DFT results

## BiSbSe₃, ultrathin sheet
SCAN results
ionization potential: 5.82 eV

## PbCaV₂O₆ in P4/mmm, no. 123
SevenNet-0 (machine-learned potential) results
average volume per atom: 11.8 Å^3/atom

## InGaPSb in P2221
MACE-MPA-0 (machine-learned potential) results
average volume per atom: 28.0 Å^3/atom

## Ge₂N₂O in Cmc2₁, no. 36, +2% strain applied along the [010] axis
PET-OMat-S (machine-learned potential) results
average volume per atom: 14.5 Å^3/atom
experimental value: unstrained Ge2N2O (Cmc21): volume 13.68 Å³/atom (diffraction)

## CuInW₂O₈ in C2/c, no. 15, -1.2% equibiaxial strain in (100)
PET-OMAD-S (machine-learned potential) results
average volume per atom: 11.4 Å^3/atom
experimental value: unstrained CuInW2O8 (C2/c): volume 11.68 Å³/atom (diffraction)

## cubic indium germanate, +2% biaxial strain parallel to (001), zero out-of-plane strain
DFT (r2SCAN) results
mean distance to the closest neighbouring atom: 1.972 angstrom
shortest In nearest-neighbour distance: 2.140 angstrom
maximum first-shell In–neighbour separation r_max: 2.140 angstrom

## Pb₂Si₄C₃Ge₃ in P3m1, no. 156
DFT-PBE results
average DOS within approximately ±0.4 eV of the Fermi level: 0.203 states/eV per atom

## Ta₅V₅N₁₂ in P321, no. 150
MACE-MPA-0 (machine-learned potential) results
elastic constant C44: 102.9 GPa
νH: 0.269
vL (polycrystal): 6.160 km/s
isotropic aggregate VS: 3.464 km/s
θD from the mean sound velocity: 528.2 K

## In₂AlGaSe₆ in P1, no. 1, constrained to the In₂AlGaS₆ lattice
mBJ results
mh* (harmonic average over directions): 0.488 m0

## HgAlInS₂Se₂ in C2, no. 5
SevenNet-l3i5 (machine-learned potential) results
E_f: -0.61 eV/atom

## W2Se3Te, sheet
DFT-PBE results
remark: doubtful
ionization potential: 4.75 eV

## yttrium scandate in P3m1, no. 156
DFT-PBEsol results
remark: doubtful: it includes the strain energy of another functional's geometry
E_f: -3.55 eV/atom

## IrCo₂Pt in I4̄m2, no. 119, +1% equibiaxial strain in (100)
DFT-PBEsol results
average volume per atom: 12.6 Å^3/atom

## SnSi3 in Cm
DFT-PBEsol results
average distance from the Sn site to its 4 nearest neighbors: 2.586 angstrom

## rock-salt scandium nitride, +3.6% biaxial strain parallel to (001), zero out-of-plane strain
WC results
total energy per atom referenced to zero strain: 42.10 meV/atom
⟨σ∥⟩ (tension positive): 15.10 GPa

## Si₂GeO₆ in C222, no. 21, +2% equibiaxial strain in (001)
PET-OMAD-S (machine-learned potential) results
average volume per atom: 14.9 Å^3/atom